{"formula": "K3Ga2N3", "sg": "Cmcm", "xc": "r2SCAN", "cell volume per atom [A^3/atom]": 23.3}
{"formula": "AlB2Cr2", "sg": "Cmmm, no. 65", "xc": "PBEsol", "cell volume per atom [A^3/atom]": 9.2}
{"formula": "Mg3CdPo4", "sg": "I-42m", "xc": "r²SCAN+rVV10", "cell volume per atom [A^3/atom]": 36.7}
{"formula": "ReSi12Ti3W2", "sg": "P2, no. 3", "xc": "r2SCAN", "cell volume per atom [A^3/atom]": 13.5}
{"formula": "Mg4N12TeV6", "sg": "I-43m, no. 217", "xc": "r2SCAN", "cell volume per atom [A^3/atom]": 15.5}
{"formula": "Co3CrO6", "sg": "R3", "xc": "r2SCAN", "cell volume per atom [A^3/atom]": 8.8}
{"formula": "Pd2TiO6", "sg": "C2/m", "xc": "r2SCAN", "cell volume per atom [A^3/atom]": 11.3}
{"formula": "Ca3Ni8O16Sc", "sg": "Pm, no. 6", "xc": "r2SCAN", "cell volume per atom [A^3/atom]": 9.6}
{"formula": "BBe2GaO5", "sg": "Imma, no. 74", "xc": "r2SCAN", "cell volume per atom [A^3/atom]": 8.1}
{"formula": "SiC", "sg": "R-3", "xc": "r2SCAN", "cell volume per atom [A^3/atom]": 14.3, "measured": "SiC (24-layer polytype, R3m): volume 10.37 Å³/atom (diffraction)"}
{"formula": "KPrS2", "sg": "R-3m, no. 166", "xc": "r²SCAN+rVV10", "cell volume per atom [A^3/atom]": 27.9, "measured": "volume 27.77 Å³/atom (302 K, diffraction)"}
{"formula": "Cu2CdGeSe3S", "sg": "Cm", "xc": "r2SCAN", "cell volume per atom [A^3/atom]": 22.2}
{"formula": "B4Nb", "sg": "P6_3/mmc, no. 194", "xc": "PBEsol", "cell volume per atom [A^3/atom]": 8.7}
{"formula": "Ga3In2O9Y", "sg": "P6_3cm, no. 185", "xc": "r2SCAN", "cell volume per atom [A^3/atom]": 11.7}
{"formula": "AlGaO6Te", "sg": "P4_2nm, no. 102", "xc": "HSE06", "cell volume per atom [A^3/atom]": 9.9}
{"formula": "baddeleyite-type NbON", "sg": "P21/c", "xc": "r²SCAN+rVV10", "cell volume per atom [A^3/atom]": 10.7, "measured": "volume 10.65 Å³/atom (diffraction)"}
{"formula": "F12P2Sn", "sg": "Pa-3, no. 205", "xc": "HSE06+D3", "cell volume per atom [A^3/atom]": 13.2}
{"formula": "GaAl(H2S)BrCl5·H2O", "sg": "P1, no. 1", "xc": "r2SCAN", "cell volume per atom [A^3/atom]": 23.1}
{"formula": "LiLuMg18S4Se16", "sg": "P4/m, no. 83", "xc": "r²SCAN+rVV10", "cell volume per atom [A^3/atom]": 19.8}
{"formula": "Ba3MgTe2S3", "sg": "P63/mcm", "xc": "r²SCAN+rVV10", "cell volume per atom [A^3/atom]": 29.8}
{"formula": "LuYPd4Ag4", "sg": "Amm2", "xc": "r2SCAN", "cell volume per atom [A^3/atom]": 17.6}
{"formula": "Al2Li4Nb4O25Ti5", "sg": "P1, no. 1", "xc": "HSEsol", "cell volume per atom [A^3/atom]": 11.3}
{"formula": "O12SmTa3Y2", "sg": "C2/c, no. 15", "xc": "r2SCAN", "cell volume per atom [A^3/atom]": 12.5}
{"formula": "K2Mg2Zn15", "sg": "R-3m, no. 166", "xc": "r2SCAN", "cell volume per atom [A^3/atom]": 17.4}